Calculated properties

C3H8ClNO4 (P21/c), at p = 3 GPa by HSE06+D3 => lattice parameter a 7.889 Å, length of lattice vector b 7.539 Å, c-axis lattice parameter 9.319 Å, crystal density 1.922 g/cm^3, mean nearest-neighbour (NN) spacing 1.167 Å, smallest first-neighbour distance of nitrogen 1.022 Å [experimental value: C3H8ClNO4 (P21/c): a = 8.1, b = 8.269, c = 9.997 Å (single crystal, 293 K, single-crystal X-ray diffraction, on the paper's own axes)]
Fe2 Ir1 Rh1 Ti4 (P4/mmm) by PBEsol => lattice parameter a 4.258 Å, c-axis lattice parameter 6.004 Å, crystal density 9.125 g/cm^3, mean nearest-neighbour (NN) spacing 2.604 Å
As1 C2 Hf4 S1 (P-6m2), +1% strain applied along the [0001] axis by r2SCAN => lattice parameter a 3.391 Å, c-axis lattice parameter 12.31 Å, crystal density 11.45 g/cm^3, mean nearest-neighbour (NN) spacing 2.401 Å, smallest first-neighbour distance of carbon 2.293 Å, first-shell C bond distance (max.) 2.317 Å
C1 Si1 Sn3 (Ima2) by r2SCAN => lattice parameter a 2.946 Å, length of lattice vector b 5.699 Å, c-axis lattice parameter 24.53 Å, crystal density 6.391 g/cm^3, mean nearest-neighbour (NN) spacing 2.333 Å, smallest first-neighbour distance of carbon 1.678 Å